[rigid-ion Morse (force field)] ordered Mg0.25Zn0.75O (space group Cmmm, No. 65), -2.4% uniaxial strain along [100]: strain-induced change in total energy = 4.910 meV atom⁻¹, axial stress under uniaxial loading (tensile positive) = -7.278 GPa
[r2SCAN] α-Ti, -2% uniaxial strain along [0001]: electronic density of states near the Fermi level (within about 0.2 eV) = 0.921 states/eV per atom, avg. Fermi velocity vF = 3.174 10⁵ m/s, direction-averaged ωp = 4.055 eV, intraband plasma energy for polarisation parallel to the basal plane = 4.065 eV, intraband plasma frequency ωp (E ∥ c) = 4.034 eV, orientation-averaged ρλ product = 11.54 10⁻¹⁶ Ω m²; vs measured: unstrained Ti (P63/mmc): plasma energy 2.52 eV (Drude fit by eye to infrared optical constants)
[HSE06] ordered BeCd0.5Zn0.5TeSe (space group Pmm2, No. 25): calculated Eg (direct) = 2.114 eV
[PET-OMAD-S (machine-learned potential)] NaIrTe2 (space group P-3m1, No. 164): Voigt–Reuss–Hill shear modulus = 27.40 GPa, aggregate Young's modulus Y (VRH) = 70.06 GPa, C11 = 120.0 GPa, C12 = 41.72 GPa, C13 = 32.43 GPa, C33 = 56.95 GPa
[optB86b-vdW] D022 TaAl3: lowest zone-center optical phonon frequency (negative if imaginary) = 158.0 1/cm
[LDA] Pb3HgS2Te2 (space group P3m1, No. 156): enthalpy of formation = -0.23 eV/atom
[LDA] LaCrSi2 (space group Cmcm, No. 63) (remark: not the ground state): net magnetic moment μ = 0.33 Bohr magnetons per atom
[MACE-MPA-0 (machine-learned potential)] Ge2Si (space group Fm-3m, No. 225): enthalpy of formation = 0.37 eV/atom